First-principles data

| crystal | space group | system | measured | functional | remark | result |
|---|---|---|---|---|---|---|
| CoPt4Ni | P4/mmm | +0.75% uniaxial strain along [100] | - | DFT-PBEsol | - | density of states within about 0.2 eV of the Fermi level 1.215 states/eV per atom; spin polarisation near the Fermi level -44.66 %; largest spin moment on one atom 2.002 μB; energy relative to the unstrained cell 0.841 meV/atom; uniaxial stress, positive in tension 2.483 GPa |
| CaSr2As2 | P-3m1 | - | - | DFT-PBEsol | without LO-TO splitting | top optical phonon 170 cm-1 |
| Zn2TeSe | Cm | +1.6% biaxial strain in the (001) plane | - | DFT-PBEsol | doubtful | lattice constant c 10.72 Å; longest distance from Se to its first shell of neighbours 2.640 Å |
| Ta3VWCr | Imm2 | - | - | DFT (r2SCAN) | - | volume 15.8 Å³/atom |
| ZrTi2Si2 | P4/mbm | - | - | PET-OMAD-S (machine-learned potential) | - | volume 15.9 Å³/atom |
| MgZn4S4Se | R3m | +3% biaxial strain in the (0001) plane | - | DFT (r2SCAN) | - | volume 21.7 Å³/atom |
| AlB2-type MgB2 | - | +1.5% shear strain between [1-100] and [11-20] | - | SCAN+rVV10 | - | density of states within about 0.2 eV of the Fermi level 0.219 states/eV per atom; mean Fermi velocity 8.655 10⁵ m/s; energy relative to the unstrained cell 1.355 meV/atom; shear stress 3.004 GPa |
| VCu | P4/mmm | on the lattice of VPt | - | TM | - | density of states within about 0.2 eV of the Fermi level 1.357 states/eV per atom; mean Fermi velocity 3.083 10⁵ m/s |
| NbRh2Al | P4/mmm | - | - | DFT (r2SCAN) | - | density 9.367 g/cm³; mean distance to the nearest neighbour 2.623 Å; lattice constant a 2.888 Å; lattice constant c 6.925 Å; mean distance from the Nb site to its 12 nearest neighbours 2.825 Å |
| SrRhNi | Imma | on the lattice of CaRhNi | - | DFT (r2SCAN) | - | phonon-limited resistivity at 300 K 17.2 μΩ cm |
| Y2CuGa | Fm-3m | - | - | DFT-PBEsol | without LO-TO splitting | top optical phonon 164 cm-1 |
| Sc3Cu2Zn | P4/mmm | - | - | DFT-PBEsol | - | density of states within about 0.2 eV of the Fermi level 0.748 states/eV per atom; shear modulus (Hill average) 46.88 GPa; Young's modulus (Hill average) 120.4 GPa; elastic constant C11 138.3 GPa; elastic constant C12 70.10 GPa; elastic constant C13 71.69 GPa |
| HfTaAlC | P-6m2 | on the lattice of TiTaAlC | - | HSEsol | - | density of states within about 0.2 eV of the Fermi level 0.225 states/eV per atom |
| HfZr3Ga2 | Fmm2 | - | - | DFT-PBEsol | - | density of states within about 0.2 eV of the Fermi level 0.947 states/eV per atom; shear modulus (Hill average) 59.55 GPa; Young's modulus (Hill average) 153.0 GPa; Drude plasma energy (mean over directions) 3.928 eV; resistivity times mean free path, ρλ (mean over directions) 12.58 10⁻¹⁶ Ω m²; Poisson's ratio (Hill average) 0.285 |
| CdZn3Se3Te | R3m | - | - | vdW-DF3-opt2 | - | computed smallest direct gap 0.328 eV |
| TiNiGa | P-62m | -0.5% biaxial strain in the (10-10) plane | unstrained TiNiGa (P-62m): volume = 14.08 Å³/atom (diffraction) | DFT-PBEsol | - | volume 13.3 Å³/atom |
| SrMg2H6 | P4/mmm | at 16 GPa | - | hybrid DFT (HSE06) | - | computed band gap 3.62 eV |
| SrGeBr | R-3m | - | - | PET-MAD-S 1.6 (machine-learned potential) | without LO-TO splitting | top optical phonon 219 cm-1 |
| CsBi2F7 | Cmmm | at 7.5 GPa | - | MS0 | - | volume 17.6 Å³/atom |
| NbIrNiZn | I-4m2 | - | - | DFT (LDA) | - | energy of formation -0.39 eV/atom |
| Ti2S2SeTe | P3m1 | - | - | BEEF-vdW | - | volume 23.3 Å³/atom |
| Mg3CdO4 | P-6m2 | on the lattice of Mg3ZnO4 | - | r²SCAN-L | - | computed smallest direct gap 2.027 eV |
| Zr5Ru3 | P4/mmm | - | - | DFT (r2SCAN) | - | lowest optical phonon at the zone centre (negative if imaginary) 62.00 cm⁻¹ |
| RbH2PO3S | Cm | - | - | PBEsol+D3(BJ) | - | computed band gap 4.45 eV |
| TaNbCu3Al3 | P4mm | +3% biaxial strain in the (001) plane | - | mBEEF | - | density of states within about 0.2 eV of the Fermi level 0.549 states/eV per atom |
| TiCo2ZnGe2 | P-3m1 | - | - | DFT-PBEsol | without LO-TO splitting | top optical phonon 289 cm-1 |
| Zr2SiAsTe2 | P-4m2 | on the lattice of Zr2GeAsTe2 | - | vdW-DF-cx | - | density of states within about 0.2 eV of the Fermi level 0.294 states/eV per atom |
| Ta5Rh | P4/mmm | -2% biaxial strain in the (001) plane | - | DFT (r2SCAN) | - | lowest optical phonon at the zone centre (negative if imaginary) 77.48 cm⁻¹ |
| In4GaP4As | Imm2 | - | - | DFT-PBEsol | - | mean electron mass 0.04 m_e |
| RbGeAs | P3m1 | - | - | r²SCAN+D3(BJ) | - | volume 28.5 Å³/atom |
| baddeleyite-type TiO2 | - | +3% biaxial strain in the (001) plane, other dimensions held | unstrained TiO2 (anatase, I41/amd): smallest direct gap = 3.5 eV | hybrid DFT (HSE06) | - | computed smallest direct gap 4.066 eV; energy relative to the unstrained cell 20.63 meV/atom; mean in-plane stress, positive in tension 9.261 GPa |
| Mn5Fe | P-62m | +1.12% shear strain between [11-20] and [1-100] | - | DFT (r2SCAN) | - | density of states within about 0.2 eV of the Fermi level 1.194 states/eV per atom; energy relative to the unstrained cell 0.499 meV/atom; shear stress 1.348 GPa |